First-principles data

r2SCAN+D3(BJ) run on InGa₃AlAs₅ (R3m, no. 160) finished: cell volume per atom = 24 A^3/atom
PBEsol run on Y₃Sc₅O₄ (C2, no. 5) finished: cell volume per atom = 17 A^3/atom
r²SCAN run on Mg3Be3Se4Te2 (P3m1) finished: cell volume per atom = 24 A^3/atom
rVV10 run on lead orthogermanate (P1, no. 1) finished: cell volume per atom = 17 A^3/atom
SevenNet-0 (machine-learned potential) run on MgHg₂ZnSe₄ (R3m, no. 160) finished: cell volume per atom = 28 A^3/atom
N12 run on Nb₃W₂Mo (P2/m, no. 10) finished: cell volume per atom = 17 A^3/atom
LDA run on Pb₄CdSTe₄ (R3̄m, no. 166), under 8 GPa finished: cell volume per atom = 26 A^3/atom
MS-PBEl run on AgInTe2 (I-42d) finished: cell volume per atom = 34 A^3/atom; vs experiment: volume 33.02 Å³/atom (diffraction)
r²SCAN run on Y2ScInO (P4/mmm) finished: cell volume per atom = 20 A^3/atom
HSE06+D3 run on α-carbon monoxide, under 1 GPa finished: cell volume per atom = 19 A^3/atom
r²SCAN run on Ag₂CuAsTe₄ (I4̄, no. 82), +2% biaxial strain parallel to (110) finished: cell volume per atom = 30 A^3/atom
PET-OMat-S (machine-learned potential) run on Co2AgAl3 (P4/mmm) finished: cell volume per atom = 13 A^3/atom
PBEsol run on MgInGaO4 (R3m), -2% biaxial strain in the (0001) plane finished: cell volume per atom = 11 A^3/atom
PET-OMat-S (machine-learned potential) run on RbSnP (P3m1, no. 156) finished: cell volume per atom = 33 A^3/atom
r2SCAN+D3(BJ) run on Al2Sn2Si2O11 (P-1) finished: cell volume per atom = 14 A^3/atom
PBEsol run on HfTi₂Mg (P4/mmm, no. 123) finished: cell volume per atom = 19 A^3/atom
r2SCAN+D3(BJ) run on MgCdZn₃Te₅ (R3m, no. 160) finished: cell volume per atom = 30 A^3/atom
PET-MAD-S 1.6+D3(BJ) (machine-learned potential) run on MgHg₆Te₇ (R3m, no. 160), -1.6% [0001] uniaxial strain finished: cell volume per atom = 34 A^3/atom
LDA run on Ir₂Rh (Immm, no. 71) finished: cell volume per atom = 14 A^3/atom
MS-B86bl run on CaGaP (P4/nmm, no. 129) finished: cell volume per atom = 24 A^3/atom
r2SCANh run on Rb2Ra2S2O (Cm) finished: cell volume per atom = 38 A^3/atom
r2SCAN+D3(BJ) run on rock-salt zirconium(III) nitride finished: cell volume per atom = 12 A^3/atom; vs experiment: volume 11.99 Å³/atom (diffraction)
r2SCAN+SOC run on TaWRu4Pt2 (C2/m) finished: cell volume per atom = 15 A^3/atom
r²SCAN run on GaNbO4 (C2/m) finished: cell volume per atom = 12 A^3/atom; vs experiment: GaNbO4 (C2): volume 12.59 Å³/atom (diffraction)